Simulation summary

When unstrained SnO2 (P42/mnm) is measured, the volume is 11.92 Å³/atom (diffraction). PBEsol predicts that rutile tin(IV) oxide (P4₂/mnm) (+1% biaxial strain parallel to (001)) has a mean atomic volume of 12 Å³/atom.